Calculated properties

1. 2H-MoTe₂ (P6₃/mmc), (0001)-plane biaxial strain: +2%: DD-PBE0 computed electronic band gap 0.82 eV [expt.: unstrained MoTe2 (2H, P63/mmc): band gap = 0.88 eV (300 K, infrared measurement at ambient conditions)]
2. NaFeS3 (R-3), +2% biaxial strain in the (0001) plane: N12-SX computed electronic band gap 0.00 eV
3. rhombohedral ZrTi₄VN₆ (R3): DFT-HSE06 computed electronic band gap 0.00 eV
4. tetragonal SnC (P4₂/mnm), -0.5% [001] uniaxial strain: DFT-HSE06 (remark: doubtful: the pseudopotential, basis or grid may have caused an error) computed electronic band gap 2.59 eV